Calculated properties

With GGA-PBEsol, we obtain for Mg$_{2}$SSe (I$\bar{4}$2d, No. 122) (biaxial ε$_{∥}$ = -2%, (001) plane) a volume of 24.0 Å³ per atom.
Calculations on W2Mo4CoRu3 (Amm2) with r2SCAN+rVV10 yield a magnetic moment of 0.29 μB per atom.
With LDA, we obtain for InAl2As3 (Imm2) a calculated smallest direct gap of 0.883 eV.
With HSE, we obtain for trigonal silver(I) dicyanamide (P3$_{1}$21, No. 152) (+3% [1$\bar{1}$00] uniaxial strain) a calculated band gap of 4.54 eV.
Calculations on Ga$_{2}$Al$_{5}$As$_{2}$Sb$_{5}$ (R3m, No. 160) (under uniaxial strain of +2.4% in the [0001] direction, other dimensions fixed) with HSE yield a mean distance to the nearest neighbour of 2.596 Å, a shortest distance from Ga to its first shell of neighbours of 2.508 Å and a longest distance from Ga to its first shell of neighbours of 2.690 Å.
Calculations on La$_{2}$Rh$_{4}$NiPdB$_{2}$ (I4/mmm, No. 139) (+3% [001] uniaxial strain) with MACE-MPA-0 (machine-learned potential) (remark: without LO-TO splitting) yield a highest zone-center phonon of 524 cm⁻¹.
Calculations on Pt3Ag (I4/mmm) with GGA-PBEsol yield a volume of 15.3 Å³ per atom. Experimentally, Pt3Ag (Pm-3m) has a volume of 14.83 Å³/atom (diffraction).
With LDA, we obtain for Sr$_{2}$Au (I4/mmm, No. 139) a mean Fermi velocity of 4.736 10⁵ m/s.
Calculations on K4OBrI (I4mm, no. 107) with r²SCAN yield a formation energy of -1.64 eV per atom.
Calculations on Hf$_{4}$CN$_{3}$ (P4/mmm, No. 123) with GGA-PBEsol yield a bulk modulus of 275 GPa.
Calculations on Nb$_{2}$Fe (P$\bar{3}$m1, No. 164) (constrained to the Nb$_{2}$Ru lattice) with MS2 yield a magnetic moment of 0.28 μB per atom.
With PET-OMat-S (machine-learned potential), we obtain for NaIrS$_{2}$ (P$\bar{3}$m1, No. 164) a formation energy of -0.71 eV per atom.
With r²SCAN, we obtain for V$_{3}$GeS$_{8}$ (Immm, No. 71) a density of states within about 0.4 eV of the Fermi level of 0.396 states/eV per atom, a spin polarisation near the Fermi level of 73.86 %, a highest zone-centre vibration of the computed cell of 409.1 cm⁻¹ and a largest spin moment on one atom of 1.448 μB.
With r²SCAN, we obtain for Ag$_{2}$Sn (Cmcm, No. 63) a volume of 19.8 Å³ per atom.
With MS2, we obtain for LaPt$_{2}$Zn$_{2}$ (P4/mmm, No. 123) a density of states within about 0.2 eV of the Fermi level of 0.462 states/eV per atom.
With LDA, we obtain for MgZn$_{2}$S$_{2}$Se (I$\bar{4}$m2, No. 119) a bulk modulus of 76 GPa.